Simulation summary

| Compound | Symmetry | observed | Functional | Calculated band gap [eV] |
|---|---|---|---|---|
| ZnTaO3 | P-1 | - | hybrid DFT (HSE06) | 2.68 |
| CsCdP | P6_3/mmc | - | hybrid DFT (HSE06) | 0.98 |
| KLaSiO4 | Pnma | - | DD-r²SCANH with spin-orbit coupling | 7.13 |
| Tl2GeSe3 | P-1 | band gap 1.7 eV (triclinic) | DFT (r2SCAN) | 1.40 |
| NiGa35N36 | P3m1 | - | DFT (r2SCAN) | 1.30 |
| Cu8Al7RhO16 | R-3m | - | B3LYP | 3.55 |
| CuHg2InSe4 | Cm | - | HSE06+D3 | 0.33 |
| Ag2WS4 | I-42m | - | hybrid DFT (HSE06) | 2.11 |
| Na2Ti3O7 | P2_1/m | optical gap 3.7 eV (pristine, undoped, UV-vis diffuse reflectance) | hybrid DFT (HSE06) | 4.81 |
| LaHg5 | P-62m | - | DFT (r2SCAN) | 0.00 |
| Ti15WS32 | R-3m | - | hybrid DFT (HSE06) | 0.00 |
| half-Heusler ScPdSb | - | band gap 0.23 eV | DFT (r2SCAN) | 0.33 |